Computed values

formula  space group  theory  theoretical band gap Eg [eV]  experiment
cesium hexafluorotantalate(V) (CsTaF6)  F-43m  HSE06 hybrid DFT  8.8  -
Li7Lu3Cu2As6  P-3m1  HSE06 hybrid DFT  0.4  -
PbBr2  R-3m  HSE06 hybrid DFT  3.4  PbBr2 (Pnma): band gap = 4.1 eV (8 K, two-photon excitation spectroscopy)
ThTeSe2  P21/m  HSE06 hybrid DFT  1.4  -